Q: What does GGA-PBEsol give for ordered Ge0.125Si0.875 [Pm] (+2.4% uniaxial strain parallel to [001]) (remark: without LO-TO splitting)?
A: The highest optical phonon frequency at Γ is 493 cm-1.

Q: What does GGA-PBE give for α-germanium telluride [R3m] (remark: without LO-TO splitting)?
A: The highest optical phonon frequency at Γ is 143 cm-1.
Experimentally, it has a highest zone-centre phonon of 122 cm⁻¹ (rhombohedral, A1 mode, Raman).

Task: estimate the GGA-PBEsol result for In2AlAsSb2 [P3m1] (+2% equibiaxial strain in (0001)) (remark: without LO-TO splitting).
Answer: highest optical phonon frequency at Γ 306 cm-1

Q: What does SevenNet-0+D3(BJ) (machine-learned potential) give for CdTaSbO6 [F-43m] (remark: without LO-TO splitting)?
A: The highest optical phonon frequency at Γ is 951 cm-1.

Q: What does PET-OMat-S (machine-learned potential) give for Li2VCo3O8 [R3m] (remark: without LO-TO splitting)?
A: The highest optical phonon frequency at Γ is 753 cm-1.

Task: estimate the PET-OMAD-S+D3(BJ) (machine-learned potential) result for ordered Hg0.5Zn0.5Se [P-3m1] (remark: without LO-TO splitting).
Answer: highest optical phonon frequency at Γ 201 cm-1

Task: estimate the PBE+D3(BJ) result for silicon disulfide [P6222] (remark: without LO-TO splitting).
Answer: highest optical phonon frequency at Γ 579 cm-1
In experiments on SiS2 (bulk chain structure of edge-sharing tetrahedra, Ibam), the highest zone-centre phonon is 630 cm⁻¹ (Raman).

Q: What does PET-MAD-S 1.6 (machine-learned potential) give for BaZrSb6 [C2/m] (remark: without LO-TO splitting)?
A: The highest optical phonon frequency at Γ is 185 cm-1.

Q: What does Stillinger-Weber (force field) give for ordered Cd0.5Zn0.5S [P3m1] (constrained to the CdZnSe2 lattice) (remark: without LO-TO splitting)?
A: The highest optical phonon frequency at Γ is 393 cm-1.

Task: estimate the GGA-PBEsol result for Cd2PI [R3m] (+1.5% biaxial strain in the (0001) plane, other dimensions held) (remark: without LO-TO splitting).
Answer: highest optical phonon frequency at Γ 301 cm-1

Q: What does RPBE give for a sheet of CdTiCl6 (remark: without LO-TO splitting)?
A: The highest optical phonon frequency at Γ is 346 cm-1.

Task: estimate the GGA-PBE result for Co2Cu [I4/mmm] (remark: without LO-TO splitting).
Answer: highest optical phonon frequency at Γ 260 cm-1

Q: What does MEAM (force field) give for alpha-titanium [P63/mmc] (+1.5% equibiaxial strain in (0001)) (remark: without LO-TO splitting)?
A: The highest optical phonon frequency at Γ is 255 cm-1.

Task: estimate the r²SCAN result for Ti3AlC [Pm-3m] (remark: without LO-TO splitting).
Answer: highest optical phonon frequency at Γ 694 cm-1

Q: What does GGA-PBEsol give for 2H-indium arsenide ([1-100], [11-20] shear strain component = +0.75%) (remark: without LO-TO splitting)?
A: The highest optical phonon frequency at Γ is 218 cm-1.
In the lab, InAs (P63mc) shows a highest zone-centre phonon of 217.2 cm⁻¹ (nanostructure, 78 K, Raman scattering).

Q: What does PBE+D3(BJ) give for 1T-SnSe2 [P-3m1] (at 6 GPa) (remark: without LO-TO splitting)?
A: The highest optical phonon frequency at Γ is 244 cm-1.

Task: estimate the PET-OMAD-S (machine-learned potential) result for vacancy-ordered double perovskite Rb2TeCl6 [Fm-3m] (remark: without LO-TO splitting).
Answer: highest optical phonon frequency at Γ 286 cm-1
Experimentally, it has a highest zone-centre phonon of 300 cm⁻¹ (powder, Raman).

Q: What does EAM (force field) give for CuAl3 [Pm-3m] (remark: without LO-TO splitting)?
A: The highest optical phonon frequency at Γ is 296 cm-1.

Q: What does r²SCAN give for SrPd2As2 [I4/mmm] (at 4 GPa) (remark: without LO-TO splitting)?
A: The highest optical phonon frequency at Γ is 229 cm-1.

Task: estimate the GGA-PBEsol result for GaAlBN3 [P3m1] (at 2.5 GPa) (remark: without LO-TO splitting).
Answer: highest optical phonon frequency at Γ 1088 cm-1

Q: What does GGA-PBE give for SiGe [Pmma] (-2.4% biaxial strain in the (100) plane) (remark: without LO-TO splitting)?
A: The highest optical phonon frequency at Γ is 480 cm-1.
When Si0.5Ge0.5 (diamond-type random alloy, Fd-3m) is measured, the highest zone-centre phonon is 490 cm⁻¹ (film, 300 K, Raman scattering).

Q: What does PET-OMat-S (machine-learned potential) give for Ta2Ir [I4/mcm] (remark: without LO-TO splitting)?
A: The highest optical phonon frequency at Γ is 247 cm-1.

Q: What does GGA-PBEsol give for rock salt indium nitride [Fm-3m] (constrained to the ZrN lattice) (remark: without LO-TO splitting)?
A: The highest optical phonon frequency at Γ is 350 cm-1.
Experiment gives InN (F-43m) a highest zone-centre phonon of 457 cm⁻¹ (film, Raman scattering).

Task: estimate the LDA result for cubic antiperovskite Ca3NP (remark: without LO-TO splitting).
Answer: highest optical phonon frequency at Γ 406 cm-1